Calculated properties

r2SCAN predicts that MnGa2Si3 (P-4m2, tetragonal) has an E_form of -0.04 eV per atom.

r²SCAN+U gives BaNi(SeO4)2 (R-3, rhombohedral) (remark: the magnetic order is undecided) a maximum atomic magnetic moment μ_max of 1.73 μB, a saturation magnetization of 0.14 T and an energy advantage of parallel spin alignment over the best alternative arrangement of 0.0 meV per magnetic atom.

r²SCAN+rVV10 gives VMnSb (P4/nmm, tetragonal) an E_form of -0.19 eV per atom.

HSE06 predicts that CuAu-type NaBi has a calculated VBM–CBM gap of 0.00 eV. Measurements on it find a band gap of 0 eV (L1_0, a metal, no gap).

r2SCAN predicts that MnFeAl2 (P4/mmm, tetragonal) (NSP calculation) has a theoretical density of 5.81 g/cm³, a cohesive energy per atom of 3.72 eV per atom and a D(EF) of 1.558 per eV per atom.

G0W0 with spin-orbit coupling gives BiAlO3 (P2_12_12_1, orthorhombic) a calculated VBM–CBM gap of 4.93 eV.

r²SCAN+U+rVV10 gives Fe3Si4O12 (P-1, triclinic) a theoretical density of 3.48 g/cm³ and a formation energy with respect to competing phases of 38 meV/atom.

r2SCAN gives Sr2Sc2Te5 (Immm, orthorhombic) a cell volume per atom of 31.7 Å^3/atom.

r2SCAN gives Ca3Hf2Ge (Fd-3m, cubic) a cell volume per atom of 28.7 Å^3/atom.

r2SCAN predicts that CaIn2 (P6_3/mmc, hexagonal) has a magnetic moment of 0.00 μ_B/atom.

r2SCAN predicts that Cu3MoO6 (P2_1/c, monoclinic) has a theoretical density of 5.00 g/cm³, a formation energy with respect to competing phases of 34 meV/atom and a cohesive energy per atom of 4.70 eV per atom.

r2SCAN predicts that Mg3PN (R-3c) has an E_form of -0.89 eV per atom.

PBEsol gives silver thiogallate(11-26) surface (R-3m, rhombohedral) an ionization potential (IP) of 5.50 eV.

r2SCAN gives CaMn2GeN4 (P21/c) a theoretical density of 5.11 g/cm³, a formation energy with respect to competing phases of 170 meV/atom and a cohesive energy per atom of 4.47 eV per atom.

r²SCAN+U predicts that AuCrF3 (Pmmn) has a magnetic moment of 0.00 μ_B/atom.

r2SCAN predicts that Al4O5 (P-1, triclinic) has a theoretical density of 3.60 g/cm³, a formation energy with respect to competing phases of 72 meV/atom, a cohesive energy per atom of 6.17 eV per atom and a D(EF) of 0.02 per eV per atom.

r2SCAN gives CoIr3 (I4/mmm, tetragonal) an E_form of 0.00 eV per atom.

r2SCAN gives ZrRe6B3 (P6_3mc, hexagonal) a bulk modulus B0 of 331 GPa.

r2SCAN predicts that ScSiH (Cmcm, orthorhombic) has an E_form of -0.64 eV per atom.

r2SCAN gives Fe2AlIrO6 (Pnnm, orthorhombic) a G of 78 GPa and an elastic modulus of 207 GPa.

r²SCAN+rVV10 gives C10H8 (P21/c) a calculated VBM–CBM gap of 3.17 eV. In experiments on C10H8 (P21/c), the band gap is 5.0 eV (lower end of the quoted range of measured gaps).

PBEsol+DMFT at 600 K with no U on the anions predicts that copper metasilicate (Pmma, orthorhombic) (double counting: following, bands: pbesol, kelvin: 600) has a share of the density of states projected onto magnetic ions at the poorer gap edge in dynamical mean-field theory (0 if there is no gap or a wide band sets it) of 45 %.

r²SCAN+U linear response gives nickel ferrite (Pma2, orthorhombic) (transition: Néel) a linear-response MFA antiferromagnetic transition temperature T_N of 865 K, a Weiss constant θ from linear-response Jij of -832 K, a spin-wave bandwidth (linear response) of 135 meV and a magnon velocity from linear response of 14.8 km/s.

diffusion Monte Carlo on cohesion (with LDA's fixed nodes, against r²SCAN) predicts that rhombohedral aluminum carbide (R-3m, rhombohedral) has a cohesive energy correction ΔE_coh from diffusion quantum Monte Carlo of -0.04 eV per atom.

r2SCAN gives the (110) surface of CrAs (P4/nmm) a work function φ of 4.77 eV.

r²SCAN+rVV10 gives Cu2CSe3 (C2, monoclinic) a cell volume per atom of 19.5 Å^3/atom.

r2SCAN gives W3CrPt8 (Pmmm, orthorhombic) a cell volume per atom of 15.1 Å^3/atom.

r2SCAN predicts that Co3IrPt2 (P4/mmm, tetragonal) has a bulk modulus B0 of 236 GPa.

r2SCAN predicts that PaNiAg4 (P2_1/m, monoclinic) has an E_form of 0.02 eV per atom.

r2SCAN predicts that Al2SiO5 (Pbam, orthorhombic) has a theoretical density of 3.62 g/cm³, a formation energy with respect to competing phases of 155 meV/atom and a cohesive energy per atom of 6.31 eV per atom. Measurements on Al2SiO5 (andalusite, Pnnm) find a density of 3.15 g/cm³.

r2SCAN gives BiGaO3 (Cm, monoclinic) a magnetic moment of 0.00 μ_B/atom.

r²SCAN+rVV10 predicts that FeIn2SiSe6 (P6_3/mcm, hexagonal) has a theoretical density of 5.35 g/cm³, a formation energy with respect to competing phases of 170 meV/atom and a cohesive energy per atom of 3.53 eV per atom.